Computed values

At the hybrid DFT (HSE06) level, HfZrN₂O (space group I4mm, #107) shows a cell volume per atom of 17.4 A^3/atom.

At the PET-MAD-S 1.6 (machine-learned potential) level, BaZnSbF (space group P4/nmm, #129) shows a cell volume per atom of 24.1 A^3/atom. As measured, BaZnSbF (P4/nmm) has a volume of 24.08 Å³/atom (293 K, diffraction).

According to DFT (r2SCAN), La₂VWN₄ (space group Pmma, #51) (periodic 2/2 multilayer) has a cell volume per atom of 14.0 A^3/atom.

According to PET-OMat-S (machine-learned potential), Ce2IrPtSi2 (space group Imm2) (1 + 1 superlattice) has a cell volume per atom of 20.8 A^3/atom.